Computed values

Compound, Space group, Case, Theory, Remark, Result, measured
PbRu2SnO6, P4/mmm, -, PET-OMat-S (machine-learned potential), without LO-TO splitting, highest Γ-point phonon frequency 630 cm^-1, -
MgZnO2, Pmn21, -, GGA-PBE, -, relative energy vs. Pm ordering -1.746 meV atom⁻¹, -
CdZnSSe, R3m, -, DFT-LDA, -, minimum optical phonon frequency ω_min at the Γ point (imaginary modes negative) 48.21 cm^-1, -
Y3Sc2Al2N7, R3m, -, PET-OMat-S (machine-learned potential), -, atomic volume 12.0 Å³ per atom, -
Ga2AlAs3, Imm2, "+2% biaxial strain in (001), no Poisson relaxation", DFT-LDA, without LO-TO splitting, highest Γ-point phonon frequency 346 cm^-1, -
hexagonal YSi2, -, -, PET-OMAD-S (machine-learned potential), -, atomic volume 18.6 Å³ per atom, volume = 17.71 Å³/atom (diffraction)
Ca3AsBiO7, I4mm, -, PBE+D3(BJ), -, "near-Fermi-level density of states (DOS, window half-width ≈ 0.4 eV) 0.118 states/eV per atom", -
BaSnS3, P6_3/mmc, -, PET-OMat-S (machine-learned potential), -, E_form -1.03 eV atom⁻¹, -
Na3LiZn2S4, Imm2, +2.4% uniaxial deformation along [100], r²SCAN, -, electron effective mass m* 0.26 m₀, -
CaSrTi2O6, Fm-3m, -, GGA-PBEsol, -, E_form -3.25 eV atom⁻¹, -
Cu4ClI3, Cm, pressurized to 0.5 GPa, GGA-PBEsol, -, atomic volume 24.1 Å³ per atom, -
B2 YRh, Pm-3m, pressurized to 2 GPa, GGA-PBE, -, lattice parameter a 3.413 angstrom; mass per unit volume 8.008 g/cm3; mean NN distance 2.956 angstrom; min. Y–1NN distance 2.956 angstrom; longest Y–neighbour distance in the first coordination sphere 2.956 angstrom; relative change in volume ΔV/V0 -1.783 %, YRh (Pm-3m) at ambient pressure: a = 3.407 Å (experimental lattice constant quoted from Seipler et al.)
HfZr2TiO8, C222, -, r²SCAN, -, atomic volume 13.5 Å³ per atom, -
WMoSe6, P4mm, -, rSCAN, doubtful: it includes the strain energy of another functional's geometry, E_form 0.09 eV atom⁻¹, -
Bi4PO4I, C2/m, -, r²SCAN, -, lattice parameter a 12.87 angstrom; unit-cell parameter b 3.879 angstrom; cell parameter along the c axis 8.310 angstrom; mass per unit volume 8.732 g/cm3; mean NN distance 2.402 angstrom; angle β between the conventional lattice vectors a and c 104.1 °, -
C16 Zr2Fe, -, -, PET-OMat-S (machine-learned potential), -, atomic volume 18.7 Å³ per atom, volume = 19.01 Å³/atom (diffraction)